revPBE predicts that Li₂PbSi (space group P6₃/mmc) has a lowest optical phonon at the zone centre (negative if imaginary) of -81.55 cm⁻¹.
PET-OMAD-S (machine-learned potential) gives Cd₅Be₃Te₈ (space group Cm) a lowest optical phonon at the zone centre (negative if imaginary) of 22.20 cm⁻¹.
r2SCAN+rVV10 gives PbSiC₂ (space group P3m1) a lowest optical phonon at the zone centre (negative if imaginary) of 141.9 cm⁻¹.
optB88-vdW gives 2H-WSe₂ (+1% biaxial strain parallel to (0001)) a lowest optical phonon at the zone centre (negative if imaginary) of 23.91 cm⁻¹.
r2SCAN+D3(BJ) gives BaNaAgSnSe₄ (space group C2) a lowest optical phonon at the zone centre (negative if imaginary) of 30.72 cm⁻¹, a mean electronic relative permittivity of 5.992 and a long-wavelength refractive index (mean over directions) of 2.448.
DFT (PBEsol) predicts that MgS (space group P6₃mc) has a lowest optical phonon at the zone centre (negative if imaginary) of 33.88 cm⁻¹, a mean electronic relative permittivity of 4.143, a long-wavelength refractive index (mean over directions) of 2.035 and a birefringence (extraordinary less ordinary index) of 0.007. In experiments on MgS (B1, Fm-3m), the refractive index is 2.271 (at 589 nm). In experiments on MgS (rock-salt, Fm-3m), the electronic permittivity is 5.11.
PW91 predicts that WRu (space group P4/mmm) has a lowest optical phonon at the zone centre (negative if imaginary) of 133.4 cm⁻¹.
DFT (PBE) gives CaCd2As2 (space group P-3m1) (+3% biaxial strain in the (0001) plane) a lowest optical phonon at the zone centre (negative if imaginary) of 57.95 cm⁻¹.
DFT-LDA predicts that B₂NP (space group P3m1) ((112̄0)-plane biaxial strain: +2%, cell clamped out of plane) has a lowest optical phonon at the zone centre (negative if imaginary) of 285.0 cm⁻¹.
PBE+D3(BJ) gives HfSSe (space group P3m1) (-1.5% uniaxial strain parallel to [0001]) a lowest optical phonon at the zone centre (negative if imaginary) of 110.3 cm⁻¹.
DFT (PBEsol) predicts that ScAlN2 (space group C2/m) (+2% biaxial strain in the (001) plane) has a lowest optical phonon at the zone centre (negative if imaginary) of 152.2 cm⁻¹, a mean electronic relative permittivity of 8.186 and a long-wavelength refractive index (mean over directions) of 2.861.
SevenNet-0 (machine-learned potential) predicts that InCo₂Sb (space group P6̄m2) (remark: doubtful: it relaxed to a cell whose proportions differ from the given one's by over 8%) has a lowest optical phonon at the zone centre (negative if imaginary) of 110.5 cm⁻¹.
PET-MAD-S 1.6 (machine-learned potential) predicts that ordered Cd₀.₅Zn₀.₅S (space group P3m1) has a lowest optical phonon at the zone centre (negative if imaginary) of 52.10 cm⁻¹.
DFT (PBE) gives Al2NP (space group P-4m2) (+2.4% biaxial strain in the (110) plane, other dimensions held) a lowest optical phonon at the zone centre (negative if imaginary) of 205.0 cm⁻¹.
PET-OMat-S (machine-learned potential) gives ordered Ta₀.₅Nb₀.₅C (space group P4/mmm) (+1.5% strain along the [110] axis, no transverse cell relaxation) a lowest optical phonon at the zone centre (negative if imaginary) of 157.2 cm⁻¹.
DFT (PBE) predicts that In₃O₄ (space group Fd3̄m) has a lowest optical phonon at the zone centre (negative if imaginary) of 77.03 cm⁻¹.
PET-MAD-S 1.6 (machine-learned potential) predicts that W₂MoC₃Si₃ (space group I4mm) has a lowest optical phonon at the zone centre (negative if imaginary) of -208.1 cm⁻¹.
r2SCAN meta-GGA gives ordered Sn₀.₅Ge₀.₅Pb₂ (space group P3m1) a lowest optical phonon at the zone centre (negative if imaginary) of 19.25 cm⁻¹.
DFT (PBE) gives cubic perovskite KZnF3 (space group Pm-3m) a lowest optical phonon at the zone centre (negative if imaginary) of 115.5 cm⁻¹, a mean electronic relative permittivity of 2.352, a long-wavelength refractive index (mean over directions) of 1.534 and a birefringence (extraordinary less ordinary index) of 0.000. As measured, KZnF3 (Pm-3m) has an electronic permittivity of 2.17 (single crystal, infrared reflectivity at room temperature) and a refractive index of 1.53 (at 589 nm).
DFT (PBEsol) gives SrPtSb (space group P6̄m2) (-0.75% biaxial strain parallel to (0001)) a lowest optical phonon at the zone centre (negative if imaginary) of 71.73 cm⁻¹.
SevenNet-l3i5+D3(BJ) (machine-learned potential) gives langasite-type Sr₃Al₃Si₂TaO₁₄ a lowest optical phonon at the zone centre (negative if imaginary) of 80.47 cm⁻¹.
r2SCAN+D3(BJ)-ATM predicts that KLiAu₂S₂ (space group Amm2) ((001)-plane biaxial strain: +1.6%, cell clamped out of plane) has a lowest optical phonon at the zone centre (negative if imaginary) of -171.2 cm⁻¹.
EAM (force field) gives FePtNi₂ (space group Pmmm) a lowest optical phonon at the zone centre (negative if imaginary) of 71.55 cm⁻¹.
r2SCAN meta-GGA predicts that In₂AlP₂Sb (space group I4̄m2) ((001)-plane biaxial strain: +1.5%, cell clamped out of plane) has a lowest optical phonon at the zone centre (negative if imaginary) of 51.11 cm⁻¹.